Calculated properties

According to GGA-PBEsol, Ge₂HfO₈Si in C2/m, No. 12 has a volume of 9.7 Å³ per atom.
At the r²SCAN level, Ag₂CaGa₄Y in Amm2, No. 38 ([100] axis strained uniaxially by -3%) shows a volume of 19.3 Å³ per atom.
According to r²SCAN, defect chalcopyrite mercury selenogallate in I4̄, No. 82 has a volume of 26.2 Å³ per atom.
According to SCAN+rVV10, NbCr3C4 in Pm-3m (-2% biaxial strain in the (001) plane) (remark: doubtful) has a volume of 9.4 Å³ per atom.
According to r²SCAN+D3(BJ), Sr10N4SeS3 in P1 (-1% biaxial strain in the (010) plane) has a volume of 24.7 Å³ per atom.
According to MACE-MPA-0 (machine-learned potential), MgTaRuCu in F-43m has a volume of 15.2 Å³ per atom.
At the GGA-PBEsol level, CoIn₃ in P4₂/mnm, No. 136 (-0.8% (100) biaxial strain) shows a volume of 19.9 Å³ per atom. In the lab, unstrained CoIn3 (P42/mnm) shows a volume of 20.68 Å³/atom (diffraction).
According to GFN1-xTB (tight binding), 8H-carborundum (-0.8% (112̄0) biaxial strain) has a volume of 11.2 Å³ per atom. Measurements on unstrained SiC (8-layer polytype, P63mc) find a volume of 10.34 Å³/atom (diffraction).
According to r²SCAN+rVV10, InGa3P4 in P3m1 has a volume of 21.4 Å³ per atom.
At the MACE-MPA-0 (machine-learned potential) level, NO₂ScZr in I2₁2₁2₁, No. 24 shows a volume of 12.9 Å³ per atom.
According to GGA-PBEsol, WN2 in R-3m has a volume of 9.6 Å³ per atom.
At the PET-OMAD-S (machine-learned potential) level, Ge₂PbS₃ in P3̄m1, No. 164 shows a volume of 21.0 Å³ per atom.